Simulation summary

| crystal | symmetry | system | method | remark | result | experiment |
|---|---|---|---|---|---|---|
| SnMoSe4 | P-6m2 | +0.75% biaxial strain in the (0001) plane | rev-vdW-DF2 | - | unit-cell edge length a 3.547 Å; lattice constant c 12.77 Å; crystal density 6.334 g/cm³; average distance from each atom to its closest neighbor 2.661 Å; minimum distance from Mo to its nearest neighbors 2.597 Å; distance from molybdenum to the furthest atom in its first coordination sphere 2.597 Å | - |
| hcp Cu | #194 | +2.4% (11$\bar{2}$0) biaxial strain, out-of-plane dimension fixed | ADP (force field) | - | lowest optical phonon frequency at Γ (imaginary shown as negative) 95.99 cm⁻¹ | - |
| SrIn2Se4 | Cccm | - | vdW-DF-cx | - | theoretical bandgap energy 1.61 eV | - |
| SiGe | #8 | - | DFT-PBEsol | - | theoretical minimum direct energy gap 0.897 eV | - |
| RuCuAl$_{12}$ | #38 | under 10 GPa | DFT-PBE | - | average volume per atom 14.6 Å³/atom | - |
| Nd$_2$CoO$_4$ | #69 | - | rigid-ion Morse (force field) | not the ground state | average volume per atom 13.6 Å³/atom | - |
| Na$_2$TlFeF$_6$ | #14 | - | PBE+U | - | net spin moment 0.50 μB per atom | - |
| NaLiMn4S8 | F-43m | at 5 GPa | MACE-MPA-0 (machine-learned potential) | - | average volume per atom 17.1 Å³/atom | - |
| Li$_2$MnF$_6$ | #136 | - | CHGNet 0.3.0 (machine-learned potential) | - | structural energy difference relative to the P$\bar{3}$m1 form -21.34 meV atom⁻¹ | - |
| Na$_4$PtPdF$_{12}$ | #166 | - | PBE0@PBE | - | theoretical minimum direct energy gap 4.469 eV | - |
| PrTiO$_3$ | #167 | (0001)-plane biaxial strain: -1% | DFT-PBE | - | unit-cell edge length a 5.527 Å; lattice constant c 13.69 Å; crystal density 6.512 g/cm³; average distance from each atom to its closest neighbor 2.081 Å; minimum distance from Ti to its nearest neighbors 1.984 Å; distance from titanium to the furthest atom in its first coordination sphere 1.984 Å | - |
| SeI$_2$ | #136 | - | r2SCAN+D3(BJ) | - | reciprocal of the direction-averaged inverse hole effective mass 1.327 mₑ | - |
| MgCd2HgTe4 | Cm | - | PBE0@PBE | - | theoretical bandgap energy 1.93 eV | - |
| ZnO | #136 | (001)-plane biaxial strain: +2% | vdW-DF-cx | - | reciprocal of the direction-averaged inverse hole effective mass 0.432 mₑ; energy difference ΔE with respect to the unstrained lattice 4.286 meV atom⁻¹; average in-plane normal stress (+ tensile, − compressive) 2.742 GPa | unstrained ZnO (wurtzite, P63mc): hole mass = 0.59 m_e |
| ZrAl$_2$ | #70 | - | DFT-PBEsol | - | average volume per atom 18.6 Å³/atom | - |
| BaSrZr$_2$O$_6$ | #25 | uniaxial strain ε = -1% along [010] | rigid-ion Morse (force field) | doubtful | energy difference ΔE with respect to the unstrained lattice 1.721 meV atom⁻¹; tension-positive uniaxial stress -3.853 GPa | - |
| GeInGaSe4 | I-4m2 | - | DFT-PBE | - | crystal density 5.678 g/cm³; average distance from each atom to its closest neighbor 2.646 Å; unit-cell edge length a 5.618 Å; lattice constant c 10.62 Å; ⟨d⟩ from the In site to its 6 NNs 2.767 Å | - |
| NbP | #109 | - | PET-MAD-S 1.6 (machine-learned potential) | - | average volume per atom 16.0 Å³/atom | - |
| GaAlN$_2$ | #156 | - | DFT-PBE | - | formation energy from the elements -0.93 eV/atom | - |
| monoclinic Nb$_6$C$_5$ | - | - | DFT-PBEsol | - | average volume per atom 11.9 Å³/atom | volume = 12.00 Å³/atom (diffraction) |
| In$_2$Ga$_3$N$_5$ | #5 | - | SevenNet-l3i5 (machine-learned potential) | - | Hill-averaged shear modulus G$_H$ 69.39 GPa; VRH Young's modulus 180.7 GPa; ν$_{VRH}$ 0.302; estimated Vickers hardness (empirical correlation) 10.48 GPa; longitudinal wave speed c$_L$ in a polycrystal 6.226 km/s; transverse sound velocity v$_t$ of the polycrystalline aggregate 3.314 km/s | - |
| CdI2-type HfS$_2$ | - | shear strain of +2.25% between the [1$\bar{1}$00] and [11$\bar{2}$0] directions | GW (G₀W₀@PBE) | - | theoretical minimum direct energy gap 2.812 eV | - |
| Ca$_2$TeSe | #129 | - | DFT-PBEsol | - | formation energy from the elements -1.82 eV/atom | - |
| HfZrO$_3$Te | - | 2D slab, -1% uniaxial strain along the shortest lattice vector | DFT-PBEsol | - | energy difference ΔE with respect to the unstrained lattice 1.148 meV atom⁻¹; σ$_{2D}$ (uniaxial, tensile positive) -1.534 N/m | - |